Relaxed structures from a DFT study of Pt on Zr's site in Pb2ZrTiO6 (R3m)

They can include metastable forms and reference structures, such as a clean host or a free molecule. Learned potentials proposed many of the starting structures, and made any amorphous part.

A periodic cell (O36Pb12PtTi6Zr5, charge -1, net moment 1 μB), relaxed in DD-RSH-CAM with forces of up to 0.22 eV/Å left:
60
Lattice="5.7339 -6.621 -4.7477 -2.867 8.2762 -4.7477 5.7339 6.621 4.7477" pbc="T T T"
Pb 2.838 1.767 -9.41
O 3.955 2.485 -7.523
Pb 3.072 4.865 -7.178
Ti 2.925 1.642 -6.191
O 5.72 -1.675 -5.335
O 4.252 0.826 -5.259
O 4.308 5.725 -5.34
O 7.116 5.745 -5.329
O 1.417 5.812 -5.29
O 2.741 3.285 -5.236
Pb 5.84 3.295 -4.78
Pb 2.908 -1.613 -4.702
Pb 0.156 3.27 -4.734
Zr 5.803 -0.034 -3.875
Zr 2.93 4.965 -3.862
Zr 8.663 4.994 -3.923
O 1.438 9.123 -2.98
O 7.261 -0.991 -2.879
O 4.22 -0.783 -2.872
O 5.794 1.728 -2.945
O 7.126 4.042 -2.931
O 4.416 4.096 -2.881
O 1.304 4.174 -2.868
O 2.75 6.731 -2.871
O 7.067 8.968 -2.857
O 4.133 9.064 -2.871
O 8.479 6.675 -2.846
Pb 0.218 6.6 -2.458
Pb 2.463 11.357 -2.519
Pb 3.042 1.486 -2.431
Pb 8.641 1.894 -2.434
Pb 5.949 6.737 -2.43
Ti 2.857 -1.749 -1.466
Ti 0.024 3.286 -1.479
Ti 5.777 3.382 -1.535
Ti 2.954 8.223 -1.467
Ti 8.596 -1.569 -1.441
O 4.466 2.438 -0.688
O 2.89 -0.014 -0.575
O 7.243 2.519 -0.617
O 1.422 7.422 -0.615
O 2.76 9.887 -0.593
O 8.584 -0.059 -0.51
O 10.069 2.426 -0.549
O 1.379 2.487 -0.515
O 5.767 4.953 -0.55
O 7.12 7.434 -0.543
O 4.27 7.465 -0.532
O 4.366 12.412 -0.482
Pb 5.549 0.064 -0.018
Pb 2.898 4.819 0.055
Pt 2.803 1.604 0.706
Zr 8.523 1.701 0.904
Zr 5.75 6.579 0.935
O 2.888 3.278 1.794
O 8.625 3.436 1.89
O 4.205 5.671 1.888
O 7.284 5.776 1.889
O 5.769 8.365 1.879
O 4.293 10.605 1.901

A periodic cell (O36Pb12PtTi6Zr5, charge -2), relaxed in DD-RSH-CAM with forces of up to 0.12 eV/Å left:
60
Lattice="5.7339 -6.621 -4.7477 -2.867 8.2762 -4.7477 5.7339 6.621 4.7477" pbc="T T T"
Pb 2.791 4.704 -7.247
O 4.164 2.913 -7.098
Ti 2.87 1.6 -6.29
Pb 5.787 2.99 -5.413
O 5.744 -1.649 -5.285
O 4.289 0.995 -5.231
O 2.634 3.435 -5.183
O 4.314 5.871 -5.198
O 1.414 5.98 -5.231
O 7.173 6.02 -5.123
Pb 0.249 3.128 -4.892
Pt -0.484 9.258 -3.997
Zr 5.837 -0.077 -3.935
Zr 2.941 4.943 -3.843
O 4.228 -0.759 -2.96
O 5.74 1.752 -2.769
O 1.324 4.214 -2.782
O 7.137 4.311 -2.759
O 2.792 6.758 -2.815
O 8.603 6.878 -2.799
O 1.202 9.066 -2.821
O 4.092 9.14 -2.798
O 7.227 9.273 -2.786
O 1.549 -0.66 -2.715
O 7.279 -0.72 -2.714
Pb 3.051 1.319 -2.693
O 4.41 4.266 -2.709
Pb 0.001 6.251 -2.615
Pb 8.701 1.362 -2.524
Pb 5.836 6.266 -2.538
Ti 2.812 -1.728 -1.588
Ti 5.844 3.219 -1.636
Ti 8.53 -1.674 -1.48
Ti -0.016 3.198 -1.542
Ti 2.944 8.131 -1.487
O 3.268 0.137 -0.813
O 2.749 9.933 -0.566
O 8.67 0.121 -0.493
O 1.279 2.388 -0.52
O 7.232 2.64 -0.501
O 9.987 2.63 -0.545
O 4.519 2.741 -0.461
O 5.849 5.096 -0.516
O 4.255 7.505 -0.474
O 1.42 7.557 -0.499
O 7.155 7.658 -0.457
O 4.347 12.636 -0.442
Pb 8.732 4.676 -0.292
Pb 5.469 -0.199 -0.192
Pb 2.852 4.274 -0.18
Zr 2.875 11.471 0.7
Zr 8.48 1.604 0.904
Zr 5.774 6.546 0.851
Pb 5.25 2.842 1.82
O 5.662 8.489 1.845
O 8.615 3.486 1.909
O 4.341 10.915 1.955
O 3.012 3.625 2.05
O 4.306 6.004 2.092
Pb 5.519 6.339 4.473

A periodic cell (O36Pb12PtTi6Zr5, charge -3, net moment 1 μB), relaxed in DD-RSH-CAM:
60
Lattice="5.7339 -6.621 -4.7477 -2.867 8.2762 -4.7477 5.7339 6.621 4.7477" pbc="T T T"
O 3.75 2.709 -7.538
Ti 2.86 1.659 -6.17
O 5.716 -1.666 -5.387
O 1.445 5.719 -5.392
O 4.317 5.655 -5.353
O 4.249 0.822 -5.287
O 7.129 5.675 -5.283
O 2.714 3.228 -5.18
Pb 0.11 3.299 -4.784
Pb 5.791 3.412 -4.772
Pb 2.87 -1.539 -4.738
Zr 5.814 0 -3.911
Zr 2.903 4.999 -3.885
Zr 8.645 5.083 -3.921
O 4.293 -0.939 -2.979
O 7.229 -1.021 -2.855
O 5.857 1.7 -2.908
O 4.405 4.135 -2.853
O 1.266 4.189 -2.931
O 2.688 6.723 -2.912
O 8.649 6.731 -2.865
O 7.082 8.919 -2.884
O 1.954 9.307 -2.876
O 7.195 4.031 -2.844
O 4.377 8.919 -2.774
Pt -0.021 9.404 -2.822
Pb 8.522 1.95 -2.547
Pb 5.783 6.936 -2.519
Pb 5.773 -3.21 -2.439
Pb 0.193 6.606 -2.432
Pb 2.836 1.555 -2.245
Ti 2.842 -1.771 -1.55
Ti -0.069 3.339 -1.575
Ti 8.586 -1.584 -1.524
Ti 5.759 3.409 -1.542
Ti 2.948 8.292 -1.476
O 2.999 -0.149 -0.735
O 1.352 2.542 -0.714
O 4.417 2.477 -0.707
O 7.171 2.442 -0.596
O 10.074 2.405 -0.575
O 1.437 7.427 -0.623
O 4.331 7.399 -0.582
O 7.123 7.392 -0.6
O 8.572 -0.103 -0.524
O 5.74 4.869 -0.471
O 2.858 9.815 -0.456
O 4.375 12.364 -0.528
Pb 5.377 0.253 -0.149
Pb 0.105 0.313 0.023
Pb 2.827 4.353 -0.049
Zr 8.532 1.657 0.823
Zr 5.657 6.58 0.871
O 8.626 3.39 1.805
O 7.277 5.748 1.825
O 5.74 8.363 1.804
O 3.046 3.35 1.909
O 4.298 10.617 1.874
O 4.261 5.686 1.987
Pb 5.418 3.301 2.21

A periodic cell (O36Pb12PtTi6Zr5, charge -4), relaxed in DD-RSH-CAM with forces of up to 0.11 eV/Å left:
60
Lattice="5.7339 -6.621 -4.7477 -2.867 8.2762 -4.7477 5.7339 6.621 4.7477" pbc="T T T"
O 3.496 2.82 -7.596
Ti 2.773 1.711 -6.225
O 1.471 5.768 -5.392
O 4.227 0.75 -5.306
O 4.329 5.689 -5.328
O 5.699 -1.766 -5.242
O 7.124 5.783 -5.246
O 2.7 3.17 -5.127
Pb 2.971 -1.501 -4.795
Pb 0.054 3.252 -4.78
Pb 5.708 3.432 -4.768
Zr 5.846 0.055 -3.918
Zr 2.83 5.027 -3.871
Zr 8.615 5.021 -3.904
O 4.298 -0.901 -2.983
O 5.77 1.774 -2.896
O 1.286 4.123 -2.903
O 4.313 4.127 -2.888
O 8.723 6.73 -2.874
O 2.788 6.769 -2.885
O 1.712 9.236 -2.854
O 7.188 -0.892 -2.8
O 7.072 4.212 -2.828
O 4.174 9.106 -2.849
Pt -0.273 9.364 -2.796
O 6.89 8.854 -2.649
Pb 5.726 -3.04 -2.515
Pb -0.182 6.742 -2.494
Pb 5.771 6.766 -2.463
Pb 2.589 11.347 -2.498
Pb 8.819 1.502 -2.417
Pb 2.958 1.654 -2.332
Ti 2.815 -1.783 -1.582
Ti -0.034 3.398 -1.573
Ti 8.608 -1.658 -1.491
Ti 5.86 3.346 -1.54
Ti 2.885 8.236 -1.511
O 2.96 -0.132 -0.799
O 1.391 2.496 -0.764
O 4.387 2.512 -0.699
O 10.131 2.315 -0.597
O 7.154 2.522 -0.552
O 7.153 7.273 -0.588
O 1.438 7.476 -0.589
O 4.328 7.493 -0.616
O 2.806 9.933 -0.55
O 8.55 0.007 -0.547
O 5.608 4.907 -0.513
O 4.387 12.372 -0.528
Pb 0.408 0.387 -0.168
Pb 5.32 0.226 -0.09
Pb 2.946 4.372 -0.099
Zr 8.55 1.597 0.872
Zr 5.721 6.522 0.856
O 8.74 3.383 1.811
O 7.268 5.669 1.819
O 5.713 8.344 1.757
O 3.094 3.597 1.945
O 4.308 10.631 1.894
O 4.211 5.951 2.012

A periodic cell (O36Pb12PtTi6Zr5, charge +1, net moment 1 μB), relaxed in DD-RSH-CAM:
60
Lattice="5.7339 -6.621 -4.7477 -2.867 8.2762 -4.7477 5.7339 6.621 4.7477" pbc="T T T"
O 4.431 2.54 -7.777
Ti 2.731 1.588 -6.172
O 5.716 -1.644 -5.351
O 4.286 0.877 -5.361
O 1.48 5.829 -5.362
O 2.9 3.301 -5.322
O 4.326 5.784 -5.326
O 7.136 5.81 -5.299
Pb 5.647 3.303 -4.812
Pb 2.945 -1.673 -4.718
Pb 2.769 8.259 -4.746
Zr 5.811 0.029 -3.861
Zr 2.815 4.943 -3.87
Zr 8.573 5 -3.899
O 1.481 9.204 -3.062
O 7.247 -0.941 -2.853
O 4.234 -0.795 -2.937
O 5.695 1.796 -2.883
O 1.272 4.119 -2.889
O 4.403 4.208 -2.882
O 2.833 6.739 -2.874
O 8.6 6.779 -2.884
O 7.324 9.112 -2.862
O 7.076 4.138 -2.824
O 4.189 9.069 -2.817
Pb 2.913 1.411 -2.514
Pb 5.624 6.34 -2.459
Pb 2.519 11.352 -2.539
Pb 5.763 -3.239 -2.365
Pb 8.726 1.879 -2.408
Pb 0.023 6.642 -2.367
Ti 2.801 -1.735 -1.474
Ti 0.044 3.3 -1.467
Ti 5.769 3.26 -1.489
Ti 8.587 -1.535 -1.423
Ti 2.952 8.225 -1.435
O 2.938 0.035 -0.62
O 1.428 2.503 -0.559
O 4.295 2.477 -0.577
O 10.029 2.511 -0.553
O 5.683 4.953 -0.551
O 1.405 7.476 -0.617
O 2.81 9.908 -0.568
O 8.653 -0.013 -0.473
O 7.15 2.499 -0.541
O 4.256 7.449 -0.494
O 7.18 7.452 -0.473
O 4.391 12.438 -0.45
Pb 11.356 -0.01 -0.025
Pb 2.887 4.85 0.025
Pb 5.675 9.898 0.054
Pt 2.892 1.665 0.611
Zr 5.714 6.544 0.945
Zr 8.576 1.652 0.972
O 2.995 3.283 1.723
O 8.647 3.437 1.908
O 4.189 5.705 1.931
O 7.288 5.794 1.921
O 5.687 8.343 1.892
O 4.286 10.626 1.872

A periodic cell (O36Pb12PtTi6Zr5, charge +4, net moment 2 μB), relaxed in DD-RSH-CAM with forces of up to 0.17 eV/Å left:
60
Lattice="5.7339 -6.621 -4.7477 -2.867 8.2762 -4.7477 5.7339 6.621 4.7477" pbc="T T T"
O 4.378 2.151 -7.944
O 1.774 3.06 -7.662
Pb 2.89 4.921 -7.005
Ti 2.862 1.542 -6.143
O 5.921 -1.693 -5.409
O 3.111 3.36 -5.412
O 1.392 5.604 -5.368
O 4.167 5.948 -5.423
O 4.236 0.746 -5.272
O 7.016 5.642 -5.271
Pb 5.599 -6.36 -4.756
Pb 5.733 3.293 -4.77
Pb 3.05 -1.716 -4.746
Zr 8.545 5.042 -3.856
Zr 5.949 -0.025 -3.842
Zr 2.859 4.961 -3.831
O 7.838 -3.469 -3.094
O 4.745 -1.509 -2.951
O 1.247 9.332 -2.951
O 1.406 3.942 -2.912
O 4.442 4.192 -2.872
O 2.693 6.773 -2.895
O 1.729 -0.704 -2.822
O 7.483 -0.706 -2.798
O 5.638 1.67 -2.8
O 7.126 4.047 -2.788
O 8.337 6.83 -2.841
O 4.186 9.044 -2.785
Pb 2.857 1.635 -2.515
Pb 8.643 1.892 -2.502
Pb 5.776 6.397 -2.397
Pb 0.122 6.647 -2.412
Pb 2.845 11.455 -2.406
Ti -0.056 3.361 -1.572
Ti 2.762 -1.739 -1.452
Ti 8.66 -1.492 -1.399
Ti 5.719 3.271 -1.441
Ti 3.015 8.194 -1.394
O 1.334 2.126 -0.702
O 3.219 0.001 -0.633
O 9.96 2.636 -0.592
O 1.417 7.491 -0.577
O 7.085 2.422 -0.509
O 4.149 2.641 -0.496
O 5.789 4.942 -0.537
O 4.263 7.346 -0.481
O 7.157 7.595 -0.495
O 2.903 9.886 -0.517
O 4.249 12.546 -0.497
O 8.827 -0.021 -0.369
Pb 5.688 -0.103 -0.159
Pb 2.921 4.809 0.004
Pb 5.723 9.867 -0.012
Pt 2.728 1.587 0.599
Zr 8.479 1.724 0.934
Zr 5.771 6.534 0.972
O 8.323 3.45 1.931
O 5.557 8.316 1.86
O 4.376 10.768 1.894
O 4.328 5.477 1.964

A periodic cell (O36Pb12PtTi6Zr5, charge +3, atomic moments summing to 2.7 μB), relaxed in r2SCAN with forces of up to 0.19 eV/Å left:
60
Lattice="5.7339 -6.621 -4.7477 -2.867 8.2762 -4.7477 5.7339 6.621 4.7477" pbc="T T T"
O 4.501 2.267 -7.791
O 1.651 2.6 -7.595
Ti 2.773 1.616 -6.186
O 5.865 -1.704 -5.28
O 4.262 0.749 -5.333
O 3.033 3.311 -5.32
O 1.41 5.731 -5.311
O 7.083 5.652 -5.311
O 4.274 5.873 -5.321
Pb 5.685 3.311 -4.854
Pb 2.902 -1.629 -4.807
Zr 5.755 0.007 -3.864
Zr 2.845 4.955 -3.884
Zr 8.584 5.018 -3.912
O 1.502 9.325 -2.99
O 4.286 -0.971 -2.872
O 7.319 -0.844 -2.852
O 4.467 4.249 -2.854
O 2.738 6.765 -2.88
O 1.597 -0.697 -2.762
O 5.638 1.764 -2.826
O 1.43 3.928 -2.838
O 7.159 4.028 -2.785
O 8.488 6.764 -2.845
O 4.219 9.025 -2.818
Pb 5.81 -3.28 -2.46
Pb 2.795 1.601 -2.53
Pb 8.577 1.798 -2.465
Pb 5.697 6.449 -2.481
Pb -0.011 6.759 -2.468
Ti -0.089 3.371 -1.552
Ti 2.857 -1.757 -1.544
Ti 5.765 3.304 -1.51
Ti 8.606 -1.556 -1.446
Ti 2.941 8.22 -1.449
O 1.41 2.192 -0.557
O 5.831 4.983 -0.551
O 1.369 7.556 -0.597
O 8.721 -0.007 -0.491
O 3.181 0.112 -0.537
O 7.098 2.414 -0.515
O 9.981 2.575 -0.524
O 4.168 2.659 -0.499
O 4.221 7.34 -0.498
O 7.135 7.559 -0.461
O 2.958 9.921 -0.531
O 4.303 12.563 -0.466
Pb 5.686 -0.027 -0.057
Pb 2.847 4.922 -0.066
Pb 0.021 0.096 -0.03
Pb 5.725 9.874 -0.03
Pt 2.885 1.645 0.664
Zr 8.594 1.652 0.922
Zr 5.712 6.55 0.947
O 2.608 3.215 1.722
O 8.448 3.428 1.943
O 4.256 5.501 1.892
O 5.579 8.338 1.902
O 4.407 10.773 1.944
Pb 5.626 3.161 2.261

A periodic cell (O36Pb12PtTi6Zr5, charge +3, atomic moments summing to 2.7 μB), relaxed in r2SCAN with forces of up to 0.58 eV/Å left:
60
Lattice="5.7339 -6.621 -4.7477 -2.867 8.2762 -4.7477 5.7339 6.621 4.7477" pbc="T T T"
O 4.478 2.298 -7.796
O 1.635 2.58 -7.584
Ti 2.771 1.612 -6.186
O 5.854 -1.699 -5.282
O 4.272 0.771 -5.326
O 3.021 3.318 -5.32
O 1.389 5.721 -5.303
O 7.075 5.667 -5.304
O 4.269 5.86 -5.324
Pb 5.72 3.305 -4.845
Zr 5.741 0.001 -3.855
Zr 2.853 4.949 -3.875
Zr 8.589 5.027 -3.899
O 1.474 9.288 -2.99
O 4.269 -0.956 -2.857
O 7.316 -0.856 -2.869
O 2.747 6.771 -2.892
O 1.593 -0.698 -2.779
O 5.668 1.763 -2.822
O 1.417 3.94 -2.843
O 7.143 4.043 -2.801
O 4.455 4.24 -2.835
O 8.499 6.766 -2.845
O 4.197 9.047 -2.829
Pb 5.829 -3.317 -2.453
Pb 2.763 1.588 -2.535
Pb 8.591 1.781 -2.455
Pb 5.703 6.447 -2.47
Pb -0.007 6.785 -2.452
Pb 2.801 11.464 -2.46
Ti -0.078 3.377 -1.554
Ti 2.874 -1.747 -1.538
Ti 5.778 3.301 -1.52
Ti 8.601 -1.562 -1.44
Ti 2.945 8.221 -1.448
O 1.428 2.239 -0.565
O 1.37 7.556 -0.596
O 8.704 -0.007 -0.494
O 3.147 0.086 -0.531
O 7.141 2.436 -0.533
O 10.007 2.539 -0.517
O 4.203 2.613 -0.488
O 5.846 4.983 -0.542
O 4.238 7.362 -0.505
O 7.148 7.554 -0.455
O 2.93 9.923 -0.538
O 4.276 12.521 -0.512
Pb 5.695 -0.014 -0.054
Pb -0.002 0.113 -0.056
Pb 2.827 4.914 -0.057
Pb 8.605 4.97 -0.052
Pb 5.719 9.886 -0.027
Pt 2.883 1.647 0.654
Zr 8.602 1.65 0.925
Zr 5.706 6.555 0.945
O 2.629 3.222 1.717
O 8.454 3.436 1.918
O 4.246 5.523 1.899
O 5.616 8.341 1.906
O 4.39 10.754 1.935

A periodic cell (O36Pb12PtTi6Zr5, charge -1, atomic moments summing to 1 μB), relaxed in r2SCAN with forces of up to 0.12 eV/Å left:
60
Lattice="5.7339 -6.621 -4.7477 -2.867 8.2762 -4.7477 5.7339 6.621 4.7477" pbc="T T T"
O 4.303 2.472 -7.666
Ti 2.819 1.62 -6.227
O 5.724 -1.634 -5.318
O 4.341 0.844 -5.303
O 2.995 3.293 -5.297
O 7.131 5.686 -5.313
O 1.418 5.777 -5.26
O 4.33 5.751 -5.298
Pb 5.64 3.291 -4.799
Zr 2.822 4.938 -3.885
Zr 8.564 5.012 -3.901
Zr 5.737 -0.029 -3.848
O 4.198 -0.85 -2.852
O 1.349 4.062 -2.864
O 4.435 4.124 -2.855
O 7.255 -0.938 -2.845
O 5.715 1.738 -2.848
O 7.176 4 -2.801
O 2.96 6.678 -2.85
O 8.707 6.733 -2.835
O 4.364 8.963 -2.837
O 1.74 9.093 -2.801
O 7.346 9.093 -2.846
Pb 6.064 -3.473 -2.516
Pb 2.755 1.499 -2.452
Pb 8.55 1.851 -2.464
Pb 5.525 6.621 -2.482
Pb -0.108 6.748 -2.461
Ti 2.901 -1.731 -1.485
Ti 8.6 -1.6 -1.464
Ti 5.716 3.285 -1.491
Ti -0.032 3.363 -1.544
Ti 2.835 8.251 -1.469
O 1.29 2.414 -0.647
O 9.958 2.537 -0.599
O 4.338 7.378 -0.575
O 8.627 -0.051 -0.509
O 2.872 -0.009 -0.534
O 7.143 2.398 -0.525
O 4.332 2.499 -0.489
O 5.783 4.937 -0.535
O 1.453 7.446 -0.514
O 7.215 7.462 -0.512
O 3 9.895 -0.499
O 4.312 12.437 -0.527
Pb 0.191 0.086 -0.053
Pb 5.623 9.911 -0.066
Pb 5.751 0.059 0.007
Pb 2.838 4.832 -0.009
Pb 8.564 4.973 -0.008
Pt 2.927 1.619 0.731
Zr 8.665 1.664 0.898
Zr 5.68 6.581 0.89
O 2.82 3.301 1.842
O 5.65 8.368 1.831
O 8.544 3.433 1.892
O 4.221 5.619 1.899
O 7.274 5.846 1.909
O 4.379 10.731 1.85
Pb 5.538 3.173 2.258

A periodic cell (O36Pb12PtTi6Zr5, charge -1, atomic moments summing to 1 μB), relaxed in r2SCAN with forces of up to 0.13 eV/Å left:
60
Lattice="5.7339 -6.621 -4.7477 -2.867 8.2762 -4.7477 5.7339 6.621 4.7477" pbc="T T T"
O 4.166 2.195 -7.537
Ti 2.868 1.698 -6.214
O 5.739 -1.689 -5.27
O 7.086 5.718 -5.302
O 1.403 5.763 -5.292
O 4.261 5.797 -5.328
O 4.194 0.724 -5.235
O 2.825 3.291 -5.244
Pb 2.913 -1.586 -4.771
Pb 0.105 3.277 -4.777
Pb 5.757 3.397 -4.831
Pb 5.757 -6.55 -4.734
Zr 5.752 0.034 -3.889
Zr 2.868 5.028 -3.864
Zr 8.654 4.973 -3.922
O 7.251 -0.922 -2.876
O 5.702 1.757 -2.881
O 7.113 4.032 -2.919
O 4.408 4.144 -2.91
O 2.737 6.771 -2.857
O 4.17 9.055 -2.855
O 1.447 9.152 -2.931
O 4.303 -0.947 -2.828
O 1.39 4.01 -2.848
O 8.377 6.643 -2.826
O 7.204 9.063 -2.841
Pb 5.725 -3.141 -2.458
Pb 5.933 6.639 -2.479
Pb 0.019 6.908 -2.508
Pb 2.894 1.76 -2.437
Pb 8.664 1.75 -2.428
Ti 2.818 -1.656 -1.496
Ti 8.586 -1.597 -1.48
Ti -0.012 3.348 -1.487
Ti 5.792 3.358 -1.545
Ti 2.924 8.234 -1.463
O 4.332 2.58 -0.67
O 7.17 2.465 -0.572
O 5.8 5.003 -0.589
O 1.361 7.517 -0.592
O 2.824 9.942 -0.593
O 2.898 -0.002 -0.521
O 8.617 -0.019 -0.534
O 1.372 2.447 -0.522
O 10.005 2.476 -0.548
O 4.218 7.444 -0.473
O 7.072 7.502 -0.544
O 4.296 12.488 -0.487
Pb 5.601 0.117 -0.037
Pb 2.867 4.838 -0.011
Pt 2.799 1.652 0.733
Zr 8.56 1.693 0.911
Zr 5.746 6.594 0.903
O 2.896 3.35 1.83
O 8.58 3.42 1.919
O 4.221 5.682 1.905
O 7.318 5.81 1.891
O 5.692 8.352 1.893
O 4.364 10.677 1.91
Pb 5.395 3.134 2.206

A periodic cell (O36Pb12PtTi6Zr5, charge -3, atomic moments summing to 0.9 μB), relaxed in r2SCAN with forces of up to 0.19 eV/Å left:
60
Lattice="5.7339 -6.621 -4.7477 -2.867 8.2762 -4.7477 5.7339 6.621 4.7477" pbc="T T T"
O 4.242 1.875 -7.61
Ti 2.859 1.607 -6.205
O 5.666 -1.625 -5.361
O 4.269 5.784 -5.358
O 2.783 3.314 -5.32
O 1.39 5.772 -5.317
O 4.155 0.807 -5.133
O 7.04 5.864 -5.141
Pb 5.803 3.275 -4.87
Pb 2.93 -1.67 -4.792
Pb 0.125 3.264 -4.835
Zr 5.787 -0.015 -3.875
Zr 2.921 5.03 -3.9
Zr 8.603 4.989 -3.93
O 4.3 -0.977 -2.884
O 7.259 -0.997 -2.927
O 1.329 4.15 -2.926
O 7.304 9.073 -2.92
O 1.555 9.238 -2.879
Pt -0.442 10.197 -2.861
O 5.795 1.685 -2.767
O 4.346 4.139 -2.847
O 7.062 4.141 -2.821
O 2.717 6.759 -2.832
O 8.362 6.584 -2.688
O 4.236 9.096 -2.718
Pb 8.772 1.542 -2.52
Pb 5.948 6.529 -2.545
Pb 0.105 6.639 -2.519
Pb 5.733 -3.245 -2.446
Pb 2.857 1.683 -2.317
Ti 2.827 -1.724 -1.564
Ti -0.066 3.357 -1.571
Ti 8.623 -1.587 -1.486
Ti 5.825 3.301 -1.54
Ti 2.889 8.242 -1.519
O 2.912 -0.047 -0.709
O 4.335 2.543 -0.661
O 1.359 2.551 -0.69
O 8.461 0.06 -0.561
O 9.99 2.488 -0.609
O 7.015 7.538 -0.577
O 1.274 7.57 -0.611
O 5.651 5.004 -0.543
O 2.702 9.972 -0.549
O 4.267 12.541 -0.489
O 7.114 2.573 -0.424
O 4.14 7.478 -0.421
Pb 2.923 4.547 -0.209
Pb 0.34 0.136 -0.119
Pb 5.23 0.265 -0.141
Zr 8.596 1.577 0.872
Zr 5.711 6.586 0.855
O 3.375 3.682 1.834
O 7.278 5.768 1.83
O 5.701 8.425 1.81
O 4.352 10.724 1.825
O 8.622 3.389 1.857
Pb 5.632 3.05 2.127
O 4.247 6.034 2.111
